{"formula": "barium platinum telluride (BaPtTe)", "sg": "No. 194", "case": "(11-20)-oriented surface, 4.6 Å thick film", "xc": "GGA-PBEsol", "electron affinity [eV]": 2.74}
{"formula": "tetragonal yttrium fluorosulfide", "xc": "PBE0", "calculated widest gap near the Fermi level [eV]": 2.949, "calculated gap between filled and empty levels [eV]": 2.949}
{"formula": "intermetallic Pt6Cu5Al(010) surface", "sg": "No. 65", "case": "17.6 Å thick film", "xc": "MACE-MPA-0 (machine-learned potential)", "surface energy [J/m²]": 1.67}
{"formula": "potassium tantalum nitride (KTaN2)", "sg": "No. 122", "case": "(110)-oriented surface, 8.2 Å thick film", "xc": "HSE", "mean distance to the nearest neighbour [Å]": 2.113, "distance between the film's outermost nuclei [Å]": 6.806, "shortest distance between two atoms [Å]": 1.785}
{"formula": "beryllium zinc sulfide (BeZnS2)", "sg": "No. 26", "xc": "HSEsol", "calculated band gap [eV]": 4.24}
{"formula": "MgCdZn2Te4", "sg": "R3m", "xc": "PET-OMat-S (machine-learned potential)", "elastic constant C44 [GPa]": 13.58, "Poisson's ratio (Hill average)": 0.316, "longitudinal speed of sound in a polycrystal [km/s]": 3.405, "transverse speed of sound in a polycrystal [km/s]": 1.766, "elastic Debye temperature [K]": 184.5}
{"formula": "Tl2Pb2Se3", "sg": "C2/m", "case": "(110) surface, 8.2 Å film", "xc": "HSE", "surface energy [J/m²]": 0.21}
{"formula": "intermetallic Pt2Ga2Al(11-20) surface", "sg": "No. 164", "case": "12.7 Å thick film", "xc": "r²SCAN+SOC", "remark": "doubtful: it includes the strain energy of another functional's geometry", "surface energy [J/m²]": 1.28}
{"formula": "ordered CdS0.2Se0.4Te0.4", "sg": "No. 8", "xc": "r²SCAN+D4", "hole mass (harmonic mean over directions) [m_e]": 0.241}
{"formula": "CuBS2", "sg": "No. 122", "case": "Se_S, 1/16 substitution", "xc": "r²SCAN+D4", "calculated widest gap near the Fermi level [eV]": 1.912, "calculated gap between filled and empty levels [eV]": 1.912, "experiment": "CuBS2 (I-42d): optical gap = 3.61 eV (at an unstated temperature, by diffuse reflectance, on a powder)"}
{"formula": "potassium silver antimonide (K2AgSb)", "sg": "No. 63", "case": "Cd_Ag, 1/8 substitution", "xc": "mBEEF", "remark": "doubtful: the moment doesn't fit the electron count, so bands are partly filled on this k-mesh", "net spin moment of the cell [μB]": 0.751, "largest spin moment on one atom [μB]": 0.056}
{"formula": "SrTa2O6", "sg": "Pnma", "case": "Re substituting for Ta, 1 in 8", "xc": "HSE", "remark": "doubtful: differences from other cells or methods may come from unequal k-meshes, smearings or other settings", "largest spin moment on one atom [μB]": 1.065}
{"formula": "intermetallic BaPdIn", "sg": "No. 189", "xc": "SevenNet-0 (machine-learned potential)", "bulk modulus [GPa]": 38}
{"formula": "tungsten ditelluride", "sg": "No. 187", "case": "nanosheet, 1 layer thick", "xc": "r²SCAN", "ionization potential [eV]": 4.83}
{"formula": "HgTl2GeTe4", "sg": "No. 121", "xc": "r²SCAN", "calculated smallest direct gap [eV]": 0.690}
{"formula": "cadmium magnesium zinc sulfide (CdMgZnS3)", "sg": "No. 6", "xc": "B3PW91", "calculated band gap [eV]": 3.33}